First-principles data

BaMnGe in P4/nmm by PET-OMat-S (machine-learned potential) -> cell volume per atom 30 Å³ per atom [measured: volume 26.93 Å³/atom (diffraction)]
Cu$_{3}$Sn$_{4}$ in C2/m, monoclinic by HSE06 -> cell volume per atom 20 Å³ per atom